Computed values

formula & space group & case & functional & result & measured \\
\hline
BiSb3SeTe5 & R3m, no. 160 & - & HSE06+D3(BJ) & calculated Eg (direct) 0.433 eV; direction-averaged hole mass mh (harmonic mean) 0.136 mₑ & - \\
TaMnIrAl & F-43m, no. 216 & +1.5% uniaxial strain along [111] & r2SCAN & calculated Eg (direct) 0.687 eV & - \\
MgGeN2 & R3m, no. 160 & - & r²SCAN50 & calculated Eg (direct) 4.680 eV & MgGeN2 (Pna21): band gap = 4.28 eV (film, optical transmittance) \\
Cd2Zn2STe3 & Pm, no. 6 & on the lattice of Hg2Zn2STe3 & M06-SX & calculated Eg (direct) 0.901 eV & - \\
CdZn2SSe2 & Cm & +3% uniaxial strain along [100], other dimensions held & DD-r²SCANH & calculated Eg (direct) 2.338 eV & - \\
CsH2I & Pmmn, no. 59 & - & HISS & calculated Eg (direct) 5.851 eV & - \\
Cd5ZnSe6 & P3m1 & on the lattice of Cd5ZnS6 & PBEsol & calculated Eg (direct) 0.745 eV & - \\
KPt2Se3 & R-3m, no. 166 & - & PBEsol & calculated Eg (direct) 0.864 eV & - \\
In3GaSe3S & Cm, no. 8 & +1% uniaxial strain along [001] & r²SCAN-L & calculated Eg (direct) 0.825 eV & - \\
AgTlSiSe4 & I-4, no. 82 & - & r2SCAN & calculated Eg (direct) 0.875 eV & - \\
CaS2 & I4/mcm, no. 140 & - & LDA & calculated Eg (direct) 1.742 eV & - \\
BaAg2Se2 & I4/mmm & on the lattice of BaAg2S2 & GLLB-SC & calculated Eg (direct) 1.872 eV & - \\